Computed values

Calculations on a freestanding sheet of Zr₃S₂Se₄ with HSE06 yield a calculated largest energy gap near the Fermi level of 1.439 eV and a calculated highest occupied to lowest unoccupied eigenvalue gap of 1.439 eV.
Calculations on NbCoSi (#216) with r2SCAN+rVV10 yield a calculated largest energy gap near the Fermi level of 1.079 eV and a calculated highest occupied to lowest unoccupied eigenvalue gap of 1.079 eV.
Calculations on MgScZrIr (#216) with HISS yield a calculated largest energy gap near the Fermi level of 0.472 eV and a calculated highest occupied to lowest unoccupied eigenvalue gap of 0.472 eV.
Calculations on a Sn_Ga center (4-fold site) in Ga₄VO₈ (#12) (1 in 8) with r2SCAN+rVV10 yield a calculated largest energy gap near the Fermi level of 1.569 eV and a calculated highest occupied to lowest unoccupied eigenvalue gap of 0.000 eV.
Calculations on Zn substituting for Cu in CuAu-ordered CuAlSe2 (P-4m2) (1 in 8) with vdW-DF2 (remark: doubtful: the moment doesn't fit the electron count, so bands are partly filled on this k-mesh) yield a calculated largest energy gap near the Fermi level of 1.190 eV and a calculated highest occupied to lowest unoccupied eigenvalue gap of 0.000 eV. In the lab, undoped CuAlSe2 (I-42d) shows a band gap of 2.5 eV (optical absorption and thermoreflectance).
With HSEsol, we obtain for a Te_S center in a sheet of NbS₂H (1 in 18) a calculated largest energy gap near the Fermi level of 2.985 eV and a calculated highest occupied to lowest unoccupied eigenvalue gap of 2.985 eV.
Calculations on MgSiO₃ (#44) with HSE06 yield a calculated largest energy gap near the Fermi level of 6.624 eV and a calculated highest occupied to lowest unoccupied eigenvalue gap of 6.624 eV. Measurements on MgSiO3 (enstatite, Pbca) find a band gap of 8.8 eV (300 K, normal-incidence specular reflectance).
Calculations on a Ta_In center in InGaZnO₄ (#160) (1 in 4) with PBEsol yield a calculated largest energy gap near the Fermi level of 1.121 eV and a calculated highest occupied to lowest unoccupied eigenvalue gap of 0.000 eV. As measured, undoped InGaZnO4 (R-3m) has a band gap of 3.27 eV (powder, optical gap).
With HSE06, we obtain for a Re_Sb center (5-fold site) in stibnite Sb₂S₃ (1 in 16) a calculated largest energy gap near the Fermi level of 0.807 eV, a calculated highest occupied to lowest unoccupied eigenvalue gap of 0.807 eV, a total spin magnetic moment of the cell of 2 μB and a largest local spin magnetic moment μ_spin of 1.208 μB. As measured, undoped Sb2S3 (Pnma) has a band gap of 1.63 eV (300 K, direct).
With DD-PBE0, we obtain for GdH₂O₂Cl (#11) a calculated largest energy gap near the Fermi level of 6.973 eV, a calculated highest occupied to lowest unoccupied eigenvalue gap of 6.973 eV and a largest local spin magnetic moment μ_spin of 6.852 μB.
Calculations on LiScTi2O6 (Pmc21) with HISS yield a calculated largest energy gap near the Fermi level of 5.688 eV and a calculated highest occupied to lowest unoccupied eigenvalue gap of 5.688 eV.
With HSE06, we obtain for Pt substituting for In in In2S3 (R-3c) (1 in 12) a calculated largest energy gap near the Fermi level of 1.495 eV and a calculated highest occupied to lowest unoccupied eigenvalue gap of 0.000 eV. In the lab, undoped In2S3 (I41/amd) shows a band gap of 1.96 eV.